Computed values

Formula	Space group	Case	lab value	Theory	Remark	Largest spin moment on one atom [μB]
copper(III) fluoride	P6_322	neutral O interstitial defect, 24 atoms per supercell	-	r²SCAN	doubtful	1.126
(11-20)-oriented BaTaRhO6 surface	P312	d_slab = 7.9 Å	-	LDA	-	0.385
Ca2MnWO6	P21/c	-	ordered moment 4.91 μB (for Mn, 1.9 K, neutron powder diffraction)	r²SCAN+rVV10	not the ground state	4.283
Sr3LaRuZnO8	Amm2	-	-	GGA-PBEsol	-	1.402
CrSeI	P2_1/m	-	-	TM	-	3.056
Cs2FeH4	I4/mmm	-	-	r²SCAN+rVV10	-	2.126
strontium hafnate	R-3c	neutral Sr monovacancy, 30 atoms per supercell	-	GGA-PBEsol	doubtful: the cell's symmetry or starting geometry may have kept it from a lower structure	0.275
HfVO4	C2/m	-	-	r²SCAN	-	0.796